{"formula": "F6IK", "sg": "Fm-3m", "xc": "PBE0", "magnetic moment [μB/atom]": 0.00}
{"formula": "H6PtRb2", "sg": "Fm-3m", "xc": "r2SCAN+rVV10", "formation energy [eV/atom]": -0.47}
{"formula": "Li2O4W", "sg": "I-4", "xc": "DFT-PBE", "formation energy [eV/atom]": -2.24, "experimental value": "Li2O4W (trigonal, R-3): formation enthalpy -1604 kJ/mol"}
{"formula": "rock-salt YSe", "sg": "Fm-3m", "xc": "DFT-PBE", "density [g/cm³]": 5.81, "energy above competing phases [meV/atom]": -139, "cohesive energy [eV/atom]": 5.18, "states at Fermi level [per eV per atom]": 0.53}
{"formula": "CsMn3O6", "sg": "C2/m", "xc": "r2SCAN+U+rVV10", "volume [Å³/atom]": 15.2}
{"formula": "hematophanite-type BrFe3O8Pb4", "xc": "r2SCAN+U", "largest atomic moment [μB]": 3.88, "magnetisation [T]": 0.00, "lead of parallel spins over the best other order [meV per magnetic atom]": -261, "experimental value": "ordered moment 4.01 μB (for Fe, 10 K, neutron powder diffraction)"}
{"formula": "NaO4V2", "sg": "I4_1/amd", "xc": "DFT-r2SCAN", "magnetic moment [μB/atom]": 0.43}
{"formula": "Zr2TiI6", "sg": "R-3m", "xc": "r2SCAN+rVV10", "magnetic moment [μB/atom]": 0.00}
{"formula": "CMn3Pt", "sg": "P4/mmm", "xc": "DFT-r2SCAN", "formation energy [eV/atom]": -0.24}
{"formula": "Cs2F6HgRb", "sg": "Fm-3m", "xc": "DFT-r2SCAN", "remark": "the magnetic order is undecided", "magnetic moment [μB/atom]": 0.10}
{"formula": "AgAu2O4Rh", "sg": "C2/m", "xc": "DFT-PBEsol", "magnetic moment [μB/atom]": 0.00}
{"formula": "Rb2S2SeSi", "sg": "C2/m", "xc": "r2SCAN+rVV10", "volume [Å³/atom]": 30.2}
{"formula": "BaZr(BO3)2", "sg": "C2/c", "xc": "DFT-r2SCAN", "magnetic moment [μB/atom]": 0.00}
{"formula": "Rh2Ir2Be3B", "sg": "Cmmm", "xc": "DFT-PBE", "volume [Å³/atom]": 10.6}
{"formula": "C4CuNa3", "sg": "I-4m2", "xc": "DFT-r2SCAN", "density [g/cm³]": 2.21, "energy above competing phases [meV/atom]": 240, "cohesive energy [eV/atom]": 4.46}
{"formula": "Cl2HIO2", "sg": "P2_1", "xc": "DFT-HSE06", "calculated band gap [eV]": 2.23}